r²SCAN, against HSE06's band edges predicts that Li incorporated on the Pb sublattice (Li_Pb) in O5Pb3Ti [P2_1, No. 4] has a defect's acceptor level, above the valence-band top of 0.51 eV, a defect's deepest level, from the nearer band edge of 0.51 eV, a peak of the defect's emission of 2.25 eV and a defect's classical barrier to capture of 1.61 eV. a search for surface states (r²SCAN) predicts that Zn2GeO4 (zinc orthogermanate) [Pnma, No. 62] has a calculated reach of empty surface states into the gap of 0.00 eV, a calculated reach of filled surface states into the gap of 0.46 eV and a calculated part of the gap that surface states fill of 0.46 eV. r2SCAN predicts that AlCa10NbO50Si10Ti8 [P-1, No. 2] has a shear modulus of 74 GPa and a Young's modulus of 188 GPa. In the lab, ZrCo (Pm-3m) shows a shear modulus of 49.2 GPa (polycrystal, 296 K, ultrasonic) and a Young's modulus of 132 GPa (polycrystal, 296 K, ultrasonic). r2SCAN predicts that B2 ZrCo [Pm-3m] has a shear modulus of 67 GPa and a Young's modulus of 173 GPa. r2SCAN gives interstitial H in SrMgCu10 [Pmmm] a binding energy of one added H atom of 0.13 eV, a volume that one added H atom takes up of 2.5 Å³ and a change of the cell's net moment with one H atom added of 0.00 μB. r2SCAN gives the (103) surface of Ta3Tc [P4/mmm] a surface energy of 3.07 J/m². the study of a defect (r²SCAN+rVV10, against HSE06's band edges, with one trapped carrier's self-interaction removed) predicts that Cu incorporated on the Mg sublattice (Cu_Mg) in ordered Mg0.4Cd0.6Se [I-4m2, No. 119] has a defect's formation energy in mid-gap, under the growth that favours it of 0.32 eV. the study of doping limits (r²SCAN+rVV10, against HSE06's band edges) gives AlNO2Zn2 [Pca2_1, No. 29] a p-type doping limit above the valence-band top of 1.92 eV and a n-type doping limit below the conduction-band bottom of 0.31 eV. r2SCAN predicts that interstitial S in Ti2Ge3Si [Pmma] has a volume that one added S atom takes up of 33.7 Å³ and a change of the cell's net moment with one S atom added of 0.00 μB. r2SCAN gives a (0001)-oriented Fe3InSn2 surface [P6/mmm, No. 191] an adsorption energy of whole H2O in r2SCAN of -0.39 eV. r2SCAN predicts that Ga2N4Sr3 [C2/c, No. 15] has a calculated band gap of 2.15 eV. r2SCAN gives Ge6Ir7U4 [Im-3m, No. 229] a shear modulus of 92 GPa and a Young's modulus of 235 GPa.